Crystal  Space group  Case  measured  Method  Remark  Result
rhombohedral cesium germanium chloride  R3m, No. 160  -0.75% (0001) biaxial strain  -  PBE  doubtful  mean clamped-ion dielectric constant 3.753; directionally averaged long-wavelength refractive index 1.937
tetragonal TiCoCu2  P4mm, No. 99  +0.5% (001) biaxial strain  -  PBE  -  density of states at the Fermi level 0.504 states/eV per atom; average electron speed at the Fermi level 3.267 10⁵ m/s; strain energy 0.226 meV/atom
cubic Nb6AlIn  Pm-3, No. 200  -  -  PBEsol  -  DOS near E_F (about ±0.2 eV) 1.504 states/eV per atom
Te  Pm-3m  at 1 GPa  Te (P3221) at ambient pressure: volume 33.77 Å³/atom (diffraction)  LDA  -  volume 30.2 Å³ per atom
rock salt lithium chloride  -  +1.5% (110) biaxial strain  unstrained LiCl (Fm-3m): band gap 9.4 eV  GW (G0W0@PBEsol)  -  calculated smallest valence-to-conduction band gap at the same k-point 8.809 eV
orthorhombic TaNbMo2P4  Pmm2, No. 25  -  -  LDA  doubtful: it includes the strain energy of another functional's geometry  formation enthalpy -0.92 eV/atom
hexagonal yttrium nitride  P-6m2, No. 187  -  YN (fcc, Fm-3m): formation enthalpy -71.5 kcal/mol, or -1.55 eV/atom (298 K)  WC  -  formation enthalpy -1.62 eV/atom
orthorhombic Al4B4N7Sb  Pmm2, No. 25  -  -  rev-vdW-DF2  -  DOS near E_F (about ±0.4 eV) 0.065 states/eV per atom